formula, symmetry, case, functional, remark, result, expt.
NbTi5C6 (niobium titanium carbide), No. 164, -, HISS, -, atomic volume 10 Å^3/atom, -
ordered Sn0.5Ge0.5S0.5Te0.5, No. 6, "+1% biaxial strain in the (100) plane, other dimensions held", GGA-PBEsol, -, mean NN distance 2.681 Å; shortest center-to-vertex distance in the Sn coordination polyhedron 2.695 Å; maximum first-shell Sn–neighbour separation r_max 3.248 Å, -
CMo2, No. 164, +0.75% biaxial strain in the (10-10) plane, WC, -, atomic volume 12 Å^3/atom, -
KNbS2, P-6m2, -, MACE-MPA-0+D3(BJ) (machine-learned potential), -, E_form -1.4 eV/atom, -
In2GaNAs2, Imm2, -, HSE, -, N(E) within ~0.2 eV of E_F 0.040 states/eV per atom, -
Cd2Zn2SSe3, Amm2, -, HSE, -, lowest zone-centre optic mode frequency (negative when imaginary) 40.97 cm⁻¹, -
Y4Ru3In intermetallic, No. 123, on the lattice of Sc4Ru3In, r²SCAN+rVV10, -, N(E) within ~0.2 eV of E_F 0.489 states/eV per atom, -
RbPtO6Cl, P312, -1% uniaxial strain along [0001], GGA-PBEsol, -, static dielectric constant ε_0 9, -
Nb2In intermetallic, No. 139, -, HSE, -, calculated band-gap energy 0.0 eV, -
TiNi5Sb, P4/mmm, -, LDA, -, N(E) within ~0.2 eV of E_F 0.620 states/eV per atom, -
YScIn2N4 (yttrium scandium indium nitride), No. 166, -, GGA-PBEsol, doubtful: two programs disagree under PBEsol, electron effective mass 0.20 m₀, -
Sr2GaO3H, No. 107, -, GGA-PBEsol, -, calculated band-gap energy 2.8 eV, -
Cu2InGaTe4, I-42m, -, LDA, -, atomic volume 27 Å^3/atom, -
ordered BiSbS1.5Se1.5, No. 160, -, HSE06+D3(BJ), -, atomic volume 25 Å^3/atom, -
rock-salt InP, -, -0.75% uniaxial strain along [111], r²SCAN, -, N(E) within ~0.2 eV of E_F 0.501 states/eV per atom; Fermi-surface average of v_F 7.055 10⁵ m/s; strain energy 0.393 meV atom⁻¹; uniaxial stress (tension positive) -0.775 GPa, -
Pt4AgTiCu4, Pmmm, at 10 GPa, OFR2, -, N(E) within ~0.2 eV of E_F 0.487 states/eV per atom, -
Fe2NiGa intermetallic, No. 216, -, r²SCAN+rVV10, -, net magnetic moment μ 1.3 Bohr magnetons per atom, "saturation moment per atom 1.222 μB (inverse Heusler, Hg2CuTi type, SQUID magnetometry)"
In3SbSe2, No. 71, at 0.5 GPa, GGA-PBEsol, without LO-TO splitting, ω_max(Γ) 166 cm⁻¹, -
NaTlFe2O4 (sodium thallium iron oxide), No. 5, -, r²SCAN, doubtful: it relaxed to a cell whose proportions differ from the given one's by over 8%; without LO-TO splitting, ω_max(Γ) 649 cm⁻¹, -
V5Mo intermetallic, No. 164, +1.2% biaxial strain in the (0001) plane, PET-OMAD-S (machine-learned potential), -, atomic volume 13 Å^3/atom, -
ordered Hg0.25Zn0.75S0.5Se0.5, No. 156, -, AM05+U, -, hole effective mass (harmonic mean over directions) 0.335 m₀, -
CaRhSn3 intermetallic, No. 107, -, GGA-PBEsol, -, lowest zone-centre optic mode frequency (negative when imaginary) 52.44 cm⁻¹; phonon-limited basal-plane resistivity at 300 K 42.33 uOhm cm; phonon-induced electrical resistivity in the c direction at 300 K 26.51 uOhm cm; total EPC strength λ 0.496; electronic mean free path at T = 300 K 6.468 nm, -
Nb7Pt, P4/mmm, -, HSE, -, lowest zone-centre optic mode frequency (negative when imaginary) 99.64 cm⁻¹, -
ZnHfO3 (zinc hafnium oxide), No. 161, on the lattice of ZnTiO3, HSE, -, calculated minimum direct energy gap 6.100 eV, -